r2SCAN, from the Fermi surface gives Al19Ni5Y3 [#63] a mean intraband plasma frequency of 2.75 eV.

DFT (r2SCAN) gives Au8MgSn2 [#71] a net magnetic moment μ of 0.00 μB per atom.

hybrid DFT (HSE06) gives BiHSr2 [#129] a calculated E_g of 0.00 eV.

DFT (r2SCAN) gives AlGe2Sr3 [#62] an incompressibility of 35 GPa.

DFT (r2SCAN) predicts that B2LuRu3 [#191] has an incompressibility of 244 GPa.

r2SCAN+rVV10 predicts that HgLaMg [#189] has an incompressibility of 54 GPa.

DFT (r2SCAN) predicts that CoIr3 [#139] has a net magnetic moment μ of 0.66 μB per atom.

In experiments on ThP (Fm-3m), the bulk modulus is 137 GPa (high-pressure X-ray diffraction). DFT-PBEsol gives ThP [Fm-3m] an incompressibility of 122 GPa.

a learned potential, on slabs that it relaxed and DFT didn't gives Au2Na3Sn [#42] a weighted surface energy ⟨γ⟩ from the Wulff construction (slabs optimised with an ML potential, not with DFT) of 0.49 J/m^2, a relative area of the predominant {hkl} family on the equilibrium crystal shape (ECS), from MLIP-optimized slabs without DFT reoptimization of 42 %, a flatness of the equilibrium crystal shape from slabs relaxed with a machine-learning potential rather than DFT of 1.133, an elongation of the Wulff construction from slabs optimized with a machine learning interatomic potential but not with DFT of 1.02 and a sphericity Ψ of the Wulff construction from slabs optimized with a machine-learned interatomic potential and not with DFT of 0.93.

DFT (r2SCAN) predicts that OOsZr3(130) surface [#63] has a surface energy σ of 1.82 J/m^2.

evGW0 gives Au2O3Sn [#19] a calculated E_g of 0.97 eV.

DFT (r2SCAN) predicts that AsInSeZn(11-20) surface [#160] has an ionization energy of 5.40 eV.

DFT (r2SCAN) gives LaCu [Pnma] an incompressibility of 53 GPa.

In experiments on TaTe2 (C2/m), the volume is 26.32 Å³/atom (diffraction). r2SCAN+rVV10 gives 1T-tantalum ditelluride [#164] (no spin) a V/N of 27.3 Å³/atom.

derived from HSE06, and from the study of doping limits (r2SCAN, against HSE06's band edges) gives BaIn2Te4 [Cccm] a width of the Fermi-level window between the doping limits of 1.79 eV.

As measured, MgF2 (sellaite, P42/mnm) has a formation enthalpy of -1102 kJ/mol, or -3.807 eV/atom (298 K). DFT (r2SCAN) gives magnesium fluoride [#61] a formation enthalpy of -3.76 eV per atom.

DFT (r2SCAN) predicts that La3Ru2B2N3 [I4/mmm] has an incompressibility of 167 GPa.

DFT (r2SCAN) gives Ba5CdTa36O96 [C2] a net magnetic moment μ of 0.00 μB per atom.

DFT (r2SCAN) gives C49 titanium disilicide [#63] (remark: −1.02 eV on another face) a ΔE_CO* (r2SCAN) of -1.40 eV.

DFT (r2SCAN) gives Hf2N4Zr3 [#164] a formation enthalpy of -1.75 eV per atom.

DFT (r2SCAN) predicts that Zr6Ga2O [Fm-3m] has a ρ of 6.85 g/cc, a signed distance to the hull of all other phases (positive above) of 138 meV/atom and an E_coh of 5.62 eV per atom.

a calculation of effective masses (r2SCAN on HSE06's structure, without spin-orbit coupling) predicts that S4SnZn2 [#82] has an energy separation between the CBM and the opposite-spin conduction band edge of 0.00 eV, an energy separation to the next conduction band at the CBM of 1.41 eV, a smallest energy separation to the next band among states near the valence band maximum of 0.00 eV, a smallest principal effective mass of holes of 0.83 m_e, a hole effective mass in the heaviest direction of 1.06 m_e and a splitting between the spin-up and spin-down valence band maxima of 0.00 eV.

DFT (r2SCAN) gives Na2S4SiZn [#82] a V/N of 22.0 Å³/atom.

DFT (r2SCAN) predicts that Pd4Pt3 [#12] has a net magnetic moment μ of 0.00 μB per atom.